Calculated properties

| Compound | Space group | System | Functional | Remark | Result | experimental value |
|---|---|---|---|---|---|---|
| Pr4InTe3 | Pm-3m, #221 | - | r²SCAN+rVV10 | - | enthalpy of formation -1.47 eV atom⁻¹ | - |
| BaGa2As2 | P21/c, #14 | - | HSE06 | - | computed energy gap 1.75 eV | - |
| SrCu2O2 | I41/amd, #141 | temperature: 300 | HSE06 | - | lattice contribution to the thermal conductivity at room temperature, maximum over all directions (Boltzmann transport, HSE06) 2.44 W/mK; orientation-averaged phonon thermal conductivity at room temperature excluding phonon-isotope scattering (BTE with the HSE06 hybrid functional) 2.30 W/mK; four-phonon scattering rate normalized to the total rate for heat-carrying phonons at room temperature (BTE at the HSE06 level) 20.7 %; κ-weighted median phonon MFP (HSE06, BTE, 300 K) 10.1 nm; a-axis lattice thermal conductivity at room temperature (BTE, HSE06) 2.21 W/mK; bb component of the lattice thermal conductivity tensor at room temperature (BTE with HSE06 force constants) 2.21 W/mK | - |
| delafossite PdCrO2 | - | - | r²SCAN, from the optical spectrum | - | intraband plasma energy ħω_p 3.53 eV | plasma energy = 4.34 eV (single crystal, in the basal plane, 295 K, spectroscopic ellipsometry) |
| Cu6Sn5(21-1) surface | C2/c, #15 | - | r2SCAN | - | E_vac − E_F 4.54 eV | - |
| SrCu2As2 | I4/mmm | element: Sr | PBEsol, harmonic | - | minimum PBEsol ω_opt at Γ (< 0 if imaginary) -45 1/cm; highest Γ-point phonon frequency without LO-TO splitting (PBEsol) 197 1/cm; lowest phonon frequency at cell-doubling q-points (PBEsol, negative if imaginary) -25 1/cm; most negative phonon frequency (PBEsol, 0 if no imaginary modes) -45 1/cm; upper edge of the PBEsol phonon spectrum 205 1/cm | - |
| SrMnSb2 | P4/nmm, #129 | - | r²SCAN+DMFT at 600 K with a fixed double counting | with mostly assumed scattering | electronic thermal conductivity κ_e in the paramagnetic state at 600 K from DMFT 30.9 W/mK | - |
| Li2BaSiS4 | I-42m, #121 | - | r²SCAN+rVV10 | - | volume per atom 21.7 A^3/atom | - |
| double perovskite strontium aluminum niobate | - | - | r2SCAN | - | bulk elastic modulus 185 GPa | - |
| Sr4GeN4 | P21/c, #14 | - | r2SCAN | - | highest principal lattice thermal conductivity (LTC) at room temperature from an r2SCAN phonon BTE calculation 2.37 W/mK | - |
| jervisite (NaScSi2O6) | - | - | HSE06 | - | a-axis lattice thermal conductivity at room temperature (BTE, HSE06) 3.71 W/mK; bb component of the lattice thermal conductivity tensor at room temperature (BTE with HSE06 force constants) 3.53 W/mK; phonon thermal conductivity along c at room temperature from Boltzmann transport calculations with the HSE06 hybrid functional 6.41 W/mK; κ-weighted median phonon MFP (HSE06, BTE, 300 K) 9.3 nm; orientation-averaged phonon thermal conductivity at room temperature excluding phonon-isotope scattering (BTE with the HSE06 hybrid functional) 4.54 W/mK; four-phonon scattering rate normalized to the total rate for heat-carrying phonons at room temperature (BTE at the HSE06 level) 14.0 % | - |
| Ti2Ge3 | Cmce | - | r2SCAN | - | enthalpy of formation -0.41 eV atom⁻¹ | - |